Computed values

## Ti-Ir compound TiIr7 [#225], (001) biaxial strain, ε = -1%
DFT-r2SCAN results
DOS near E_F (about ±0.2 eV): 0.568 states/eV per atom
E_strained − E_unstrained: 5.727 meV per atom
average of the two in-plane principal stresses (tension taken as positive): -6.602 GPa

## TiNb [Fd-3m]
DFT (LDA) results
DOS near E_F (about ±0.2 eV): 1.907 states/eV per atom
⟨v_F⟩: 3.492 10⁵ m/s

## manganese zinc tin oxide (MnZnSn2O6) [#146]
PBEsol+SOC results
DOS near E_F (about ±0.2 eV): 0.193 states/eV per atom
maximum spin magnetic moment on a single atom: 4.444 μB
magnitude of the largest atomic orbital magnetic moment: 0.001 μB

## Y-Ti-Ga compound YTi2Ga4 [#139]
DFT (LDA) results
remark: doubtful: the average over energy may be far from the value at the Fermi level itself, and can even change the other way
DOS near E_F (about ±0.2 eV): 0.810 states/eV per atom

## Th2NBiO [#156]
DFT-PBEsol results
DOS near E_F (about ±0.2 eV): 0.297 states/eV per atom
G_H: 53.25 GPa
Young's modulus E in the Hill approximation: 138.4 GPa
elastic constant C11: 175.9 GPa
elastic constant C12: 89.18 GPa
elastic constant C13: 82.75 GPa

## V-Ga compound VGa [#63], (001) biaxial strain, ε = +1.5%
r2SCAN+SOC results
DOS near E_F (about ±0.2 eV): 0.509 states/eV per atom
⟨v_F⟩: 2.948 10⁵ m/s
E_strained − E_unstrained: 4.049 meV per atom
average of the two in-plane principal stresses (tension taken as positive): 2.965 GPa

## A15 V3Ir [#223], +1.5% uniaxial deformation along [001]
BEEF-vdW results
DOS near E_F (about ±0.2 eV): 0.688 states/eV per atom
E_strained − E_unstrained: 3.542 meV per atom
stress along the uniaxial loading direction (positive for tension): 5.662 GPa

## Hf2Zn3Ga [Pmm2]
BLYP results
DOS near E_F (about ±0.2 eV): 0.492 states/eV per atom

## Sc-Ir-Al compound ScIr2Al3 [#191]
DFT-r2SCAN results
DOS near E_F (about ±0.2 eV): 0.557 states/eV per atom
Drude plasma energy ħω_p averaged over directions: 5.212 eV
free-carrier plasma energy in the ab plane: 4.006 eV
free-carrier plasma energy in the c direction: 7.029 eV
ρ_0λ averaged over transport directions: 11.46 10⁻¹⁶ Ω m²
ρ_0λ within the basal plane: 14.14 10⁻¹⁶ Ω m²

## vanadium tantalum niobium carbide (VTa2NbC4) [#47]
DFT-PBEsol results
DOS near E_F (about ±0.2 eV): 0.406 states/eV per atom
G_H: 214.7 GPa
Young's modulus E in the Hill approximation: 529.2 GPa
VRH Poisson's ratio: 0.232
polycrystalline longitudinal sound velocity: 7.496 km s⁻¹
transverse elastic wave velocity in the polycrystal: 4.427 km s⁻¹

## V-Ni compound V5Ni [#65], under 6 GPa pressure
HISS results
DOS near E_F (about ±0.2 eV): 0.737 states/eV per atom

## D019 Fe3Sn [#194], +0.5% uniaxial deformation along [1-100]
HSE12 results
DOS near E_F (about ±0.2 eV): 0.267 states/eV per atom
spin polarisation of the electronic states near the Fermi level: -18.05 %
maximum spin magnetic moment on a single atom: 3.169 μB
experimental value: unstrained Fe3Sn (P63/mmc): ordered moment 2.2 μB (for Fe, saturation magnetisation)

## Ti-Nb-Zn compound TiNbZn [#44], using the TiNbAl cell parameters
DFT-HSE06 results
DOS near E_F (about ±0.2 eV): 0.415 states/eV per atom
⟨v_F⟩: 4.359 10⁵ m/s

## W-Fe-Ir-Rh compound WFeIrRh [#119]
rMGGAC results
DOS near E_F (about ±0.2 eV): 0.544 states/eV per atom
⟨v_F⟩: 5.065 10⁵ m/s
spin polarisation of the electronic states near the Fermi level: -26.75 %
maximum spin magnetic moment on a single atom: 3.035 μB

## ordered TaW0.5Mo1.5 [#123]
DFT-HSE06 results
DOS near E_F (about ±0.2 eV): 0.383 states/eV per atom

## ZrRuAl [P-62m]
HSE12 results
DOS near E_F (about ±0.2 eV): 0.521 states/eV per atom